{"compound": "NaZr2N3", "space_group": "P-3m1", "system": "H_i center", "method": "DFT-r2SCAN", "remark": "may include the filling of a band", "binding energy Eb of one inserted H atom [eV]": -0.87}
{"compound": "Pd5Au4Sn", "space_group": "P-4m2", "system": "(113) surface", "method": "DFT-r2SCAN", "work function Φ [eV]": 4.9}
{"compound": "CsGa4O(OH)3F8", "space_group": "Cm", "system": "(11-1) surface plane", "method": "DFT-r2SCAN", "specific surface energy [J/m2]": 0.6}
{"compound": "Nb(S2)(P2S6)", "space_group": "Cmce", "method": "r²SCAN+rVV10", "average volume per atom [Å³ per atom]": 26, "observed": "volume 25.61 Å³/atom (diffraction)"}
{"compound": "CoRhGe2", "space_group": "P21/c", "system": "(210) surface plane", "method": "RPBE", "RPBE adsorption energy of H [eV]": -0.23, "RPBE adsorption energy of S [eV]": -0.75, "RPBE adsorption energy difference E_ads(H) − E_ads(S) [eV]": 0.52}
{"compound": "Zr6N", "space_group": "P-31m", "method": "DFT-r2SCAN", "shear modulus μ [GPa]": 57, "elastic modulus (E) [GPa]": 145}
{"compound": "Cs3ZrNbAs4", "space_group": "P212121", "method": "DFT-HSE06", "calculated minimum direct band gap [eV]": 0.94}
{"compound": "rock-salt TiN", "space_group": "Fm-3m", "system": "(100) surface", "method": "DFT-r2SCAN", "work function Φ [eV]": 2.7, "observed": "TiN (Fm-3m): work function 4.7 eV"}
{"compound": "Ag8C31N24S", "space_group": "P1", "method": "r²SCAN+D4", "heat of formation [eV/atom]": 0.5}
{"compound": "LiTa3N4", "space_group": "Pm-3m", "method": "DFT-r2SCAN", "average volume per atom [Å³ per atom]": 10}
{"compound": "CuPuOS", "space_group": "P4/nmm", "method": "r²SCAN+rVV10", "heat of formation [eV/atom]": -2.1}
{"compound": "Sc2Co21B6", "space_group": "Fm-3m", "system": "(110) surface", "method": "DFT-r2SCAN", "specific surface energy [J/m2]": 2.6}